First-principles data

| compound | symmetry | case | functional | remark | result | experimental value |
|---|---|---|---|---|---|---|
| Ti4GaSnN2 | P-6m2 | - | DFT-r2SCAN | - | heat of formation -1.24 eV atom⁻¹ | - |
| CsCl-type ScCo | - | - | r2SCAN-L | - | net spin moment 0.11 Bohr magnetons per atom | - |
| V3P | Pm-3n | - | DFT-PBEsol | - | heat of formation -0.74 eV atom⁻¹ | - |
| Li2V2SeS5 | P1 | - | MACE-MPA-0 (machine-learned potential) | - | volume per atom 23.9 A^3/atom | - |
| monoclinic Y2LuF3Br6 | C2/m | - | rVV10 | - | B_0 27 GPa | - |
| orthorhombic Cs2PtS2 | Immm | - | DFT-HSE06 | - | heat of formation -1.05 eV atom⁻¹ | - |
| trigonal MgPd3Co2 | P-3m1 | - | DFT-HSE06 | doubtful: the cell is unstable against strain in DFT | second-order elastic constant C44 49.53 GPa; ν_H 0.307; polycrystalline P-wave velocity 4.915 km s⁻¹; transverse elastic wave velocity in the polycrystal 2.592 km s⁻¹; Θ_D (elastic) 354.3 K | - |
| tetragonal AuZn2Ga | P4/mmm | - | DFT-HSE06 | - | computed E_gap 0.00 eV | - |
| rhombohedral Mg2Cd2HgTe5 | R3m | external pressure of 4.5 GPa | DFT-PBEsol | without LO-TO splitting | highest optical phonon frequency at Γ 299 1/cm | - |
| LaYSbN2 | I4mm | - | MACE-MPA-0 (machine-learned potential) | doubtful: it relaxed to a cell whose proportions differ from the given one's by over 8% | frequency of the lowest Γ-point optical mode (negative values denote imaginary frequencies) 42.44 1/cm | - |
| tetragonal BiScO2S | P4mm | - | r2SCAN+D3(BJ) | - | volume per atom 17.5 A^3/atom | - |
| Cu2CdGeSe2S2 | P1 | - | DFT-HSE06 | without LO-TO splitting | highest optical phonon frequency at Γ 360 1/cm | - |
| tetragonal MgHgGe2As4 | I-4 | -2.4% strain applied along the [001] axis | DFT-PBEsol | - | volume per atom 24.7 A^3/atom | - |
| Ca3TaN3 | Cmcm | - | SCAN | doubtful | orientationally averaged effective hole mass (harmonic average) 0.537 m₀ | - |
| tetragonal Ir2ZnSi | P4/mmm | - | DFT-r2SCAN | - | D(E) averaged from about 0.2 eV below to about 0.2 eV above E_F 0.318 states/eV per atom; orientationally averaged unscreened plasma frequency 6.015 eV; ħω_p,ab 5.842 eV; c-axis Drude plasma frequency 6.347 eV; (ρλ)_avg over directions 11.69 10⁻¹⁶ Ω m²; ρλ perpendicular to the c-axis 14.64 10⁻¹⁶ Ω m² | - |
| monoclinic CoC2N2S2 | C2/m | - | rVV10 | doubtful | heat of formation 0.06 eV atom⁻¹ | formation enthalpy 24.2 kcal/mol (298 K, thiocyanate) |
| orthorhombic ScSbO4 | Cmmm | with the lattice vectors of ScBiO4 | DFT-r2SCAN | - | mean nearest-neighbour distance 2.047 Å; mean Sb-site bond distance (CN = 6) 2.054 Å | - |
| orthorhombic Ag3Sn | - | -0.75% strain applied along the [010] axis | DFT-HSE06 | - | computed E_gap 0.00 eV | unstrained Ag3Sn (Pmmn): band gap 0 eV (a metal, no gap) |
| monoclinic Pb2Zn3CdO6 | C2 | - | GW (G₀W₀@PBEsol) | - | computed min. direct gap 2.324 eV | - |
| monoclinic AgBiO2 | C2/m | - | DFT-HSE06 | - | volume per atom 19.1 A^3/atom | - |
| monoclinic YHOSe | P2_1/m | - | evGW@r2SCAN | - | computed E_gap 4.22 eV | - |
| rhombohedral Rb2AuH | R-3m | - | WC | - | B_0 13 GPa | - |
| monoclinic SnPbGe3Si3 | Pm | +1.6% equibiaxial strain in (001), other strain components zero | DFT-r2SCAN | - | strain energy per atom 6.238 meV atom⁻¹; average in-plane normal stress (+ tensile, − compressive) 2.348 GPa | - |
| rhombohedral SrAgZnGa | R3m | with the lattice vectors of SrPdZnGa | DFT-HSE06 | - | D(E) averaged from about 0.2 eV below to about 0.2 eV above E_F 0.423 states/eV per atom; ⟨v_F⟩ 6.560 10⁵ m/s | - |
| tetragonal GaAl2BN4 | I-4 | external pressure of 9 GPa | TM | - | volume per atom 9.0 A^3/atom | - |
| trigonal K3NaMo2O8 | P-3m1 | - | MACE-MPA-0 (machine-learned potential) | - | volume per atom 18.5 A^3/atom | K3NaMo2O8 (C2/c): volume 17.14 Å³/atom (290 K, diffraction) |
| orthorhombic AlInGa2O4F4 | Amm2 | - | DFT-PBEsol | - | electron effective mass m* 0.31 m₀ | - |
| In7Sb2 | P-31m | - | vdW-DF-cx | doubtful | D(E) averaged from about 0.2 eV below to about 0.2 eV above E_F 0.477 states/eV per atom | - |
| YAl2N3 | Cmc21 | - | DFT-r2SCAN | - | volume per atom 12.4 A^3/atom | - |
| monoclinic ordered SiSe1.5S0.5 | C2 | - | DFT-PBEsol | - | static relative permittivity 8.9 | - |
| InAl3P3Sb | Pmm2 | - | AM05 | - | heat of formation -0.30 eV atom⁻¹ | - |
| Au4H4SeS3 | Cm | - | r2SCAN+D3(BJ) | - | unit-cell parameter a 11.91 Å; lattice constant b 7.031 Å; c lattice constant 6.206 Å; theoretical density 7.207 g/cc; mean nearest-neighbour distance 1.695 Å; β angle of the conventional unit cell 120.9 ° | - |